## NaMgF3 [Pm-3m]
PBEsol results
volume per atom: 11.9 Å³ per atom
experiment: NaMgF3 (Pnma): volume 11.20 Å³/atom (175 K, diffraction)

## C2NS5Cl [P1]
HSE06 results
calculated bandgap: 1.62 eV

## CdSnSBr2 [Cmcm]
G0W0 with the Bethe-Salpeter equation (from r2SCAN) results
calculated E_g^opt (G0W0+BSE): 3.22 eV
lowest direct excitonic transition energy from G₀W₀ and the Bethe–Salpeter equation: 3.31 eV
calculated binding energy of the exciton associated with the optical gap: 0.27 eV
experiment: CdSnSBr2 (orthorhombic): band gap 2.72 eV

## tetragonal OsHg [P4/mmm, no. 123], spin polarization neglected
r2SCAN results
volume per atom: 17.0 Å³ per atom